Simulation summary

1. MnCoNi2B4 (Pmm2): r2SCAN mean atomic volume 8 Å^3/atom
2. tetragonal manganese(II) sulfate (MnSO4) (I-4, tetragonal): r2SCAN+U mean atomic volume 17 Å^3/atom; vs measured: MnSO4 (Cmcm): volume 12.09 Å³/atom (diffraction)
3. orthorhombic Sb2O2S (Pmmn, orthorhombic): r2SCAN+D4 mean atomic volume 23 Å^3/atom
4. Fe11Co3Au2 (Pm-3m): r2SCAN mean atomic volume 13 Å^3/atom